First-principles data

| crystal | space group | case | lab value | theory | remark | result |
|---|---|---|---|---|---|---|
| PdO2 | P-3m1 | keeping the NiO2 lattice | - | DD-r2SCANH | - | calculated VBM–CBM gap 2.13 eV |
| CdGa2O4 | Imma | - | CdGa2O4 (Fd-3m): band gap 3.5 eV (powder, diffuse reflectance) | DFT (r2SCAN) | - | calculated VBM–CBM gap 1.38 eV |
| NbHfC | P3m1 | - | - | DFT (PBEsol) | - | N(E) within ~0.2 eV of EF 0.962 states/eV per atom; mean carrier speed at the Fermi energy 2.889 10⁵ m/s; ħω_p (directional average) 4.391 eV; ωp (basal plane) 4.525 eV; bare c-axis plasma frequency ωp,c 4.110 eV; ρ0λ averaged over transport directions 8.472 10⁻¹⁶ Ω m² |
| Mn4HgSeTe4 | I-4 | - | - | DFT (r2SCAN) | not the ground state | E_form -0.55 eV atom⁻¹ |
| Sn6SSe4Te | P3m1 | - | - | DFT (PBEsol) | - | polycrystalline shear modulus in the Voigt-Reuss-Hill approximation 31.21 GPa; Hill-averaged Young's modulus 78.73 GPa; elastic stiffness constant C11 95.74 GPa; elastic stiffness constant C12 28.07 GPa; elastic stiffness constant C13 42.58 GPa; elastic stiffness constant C33 77.07 GPa |
| BaRuNiGe2 | I-4m2 | - | - | DFT (r2SCAN) | - | phonon-induced electrical resistivity parallel to the basal plane at room temperature 31.52 μΩ·cm; phonon-limited resistivity along the c axis at room temperature 18.08 μΩ·cm; EPC constant λ 0.182; electronic mean free path at room temperature 12.07 nm |
| BaO | P42/mnm | - | - | DFT (PBEsol) | - | E − E_rocksalt 70.65 meV/atom |
| Ba2TlTaO6 | Fm-3m | - | a = 8.42 Å (ordered perovskite) | DFT (r2SCAN) | - | crystal density 8.379 g/cc; mean nearest-neighbour (NN) spacing 2.208 Å; unit-cell edge length a 8.431 Å; average of the 12 shortest interatomic distances from the Ba site 2.983 Å |
| CuPdNi2 | P2/m | - | - | LDA (VWN) | doubtful: it includes the strain energy of another functional's geometry | enthalpy of mixing ΔH_mix from the R-3m end members PdNi and CuNi 2.490 meV/atom |
| Zr4NiGa | I422 | - | - | MACE-MPA-0 (machine-learned potential) | - | volume 19.6 Å³/atom |
| Zn2STe | I-42d | - | - | DFT (r2SCAN) | - | E_form -0.74 eV atom⁻¹ |
| Sr2Cr3As2O2 | I-4m2 | 4 GPa | - | DFT (r2SCAN) | - | change in cell volume -5.030 % |
| Ni6InSn | P-6m2 | - | - | DFT (r2SCAN) | - | phonon-induced electrical resistivity parallel to the basal plane at room temperature 23.91 μΩ·cm; phonon-limited resistivity along the c axis at room temperature 13.45 μΩ·cm; EPC constant λ 0.147; electronic mean free path at room temperature 13.46 nm |
| AgMg2Ga | R3m | - | - | DFT (PBEsol) | without LO-TO splitting | highest-frequency Γ mode without LO–TO splitting 257 cm-1 |
| SbS | P-3m1 | +2.25% shear deformation between [11-20] and [0001] | - | r2SCAN+D3(BJ) | - | ΔE vs. the undeformed cell 0.711 meV/atom; shear stress 0.412 GPa |
| GeO | P4/nmm | - | - | DFT (LDA) | - | volume 13.2 Å³/atom |
| Mg2Hf3GeO10 | Cm | - | - | MACE-MPA-0 (machine-learned potential) | - | polycrystalline shear modulus in the Voigt-Reuss-Hill approximation 61.24 GPa; Hill-averaged Young's modulus 159.0 GPa; max. Γ phonon freq. (computed cell) 695.5 cm-1; enthalpy of mixing ΔH_mix from the Cmcm end members MgGe2O5 and MgHf2O5 28.46 meV/atom; Poisson's ratio (Hill) 0.298; longitudinal acoustic velocity (polycrystalline average) 5.712 km/s |
| TiCuAl6 | Fm-3m | - | - | hybrid DFT (HSE06) | - | minimum optical phonon frequency ω_min at the Γ point (imaginary modes negative) 72.58 cm-1 |
| Ti3Pt | Pm-3n | +1.5% shear strain between [001] and [110] | unstrained Ti3Pt (Pm-3n): band gap 0 eV (a metal, no gap) | DFT (LDA) | - | calculated VBM–CBM gap 0.00 eV |
| InGa3Al2N6 | Pmm2 | - | - | DFT (r2SCAN) | - | E_form -0.84 eV atom⁻¹ |
| KSnP | P3m1 | - | - | WC | - | hole effective mass (harmonic mean over directions) 0.432 m_0 |
| Cd3In2GaP3Se3 | Cm | - | - | hybrid DFT (HSE06) | - | minimum optical phonon frequency ω_min at the Γ point (imaginary modes negative) 48.08 cm-1 |
| K2InCoO4 | Cm | - | - | hybrid DFT (HSE06) | - | volume 19.1 Å³/atom |
| NbRhNi | I4mm | - | - | OFR2 | - | volume 14.0 Å³/atom |
| CaTiSb2 | R3m | - | - | PBEsol+DMFT | - | largest screened d-shell local moment in the paramagnetic phase 0.149 μB; largest instantaneous d-shell moment m_inst 1.555 μB; quasi-particle mass in units of the bare band mass 1.174 |
| Li2Cu | I4/mmm | - | - | HSE12s | - | minimum optical phonon frequency ω_min at the Γ point (imaginary modes negative) 207.6 cm-1 |
| SrNbNO2 | Ima2 | - | - | DFT (r2SCAN) | - | E_form -2.56 eV atom⁻¹ |
| InGaAl4P2As4 | Cm | +3% biaxial strain in the (100) plane | - | DFT (r2SCAN) | - | volume 23.9 Å³/atom |
| B3PAsSb | P3m1 | 8 GPa | - | sX-LDA | - | volume 13.2 Å³/atom |
| In2Ga2N3As | P3m1 | - | - | OFR2 | - | volume 16.0 Å³/atom |
| KCdCl2Br | P4/mmm | - | - | rev-vdW-DF2 | - | volume 29.9 Å³/atom |
| Mg2CuAlSe4 | I-42m | -1.5% isotropic strain within the (100) plane | - | hybrid DFT (HSE06) | - | c-axis lattice parameter 11.32 Å; crystal density 3.957 g/cc; mean nearest-neighbour (NN) spacing 2.446 Å; smallest first-neighbour distance of selenium 2.396 Å; distance from Se to its farthest first-shell neighbor 2.553 Å; ε⊥ (normal to the (100) plane) 1.914 % |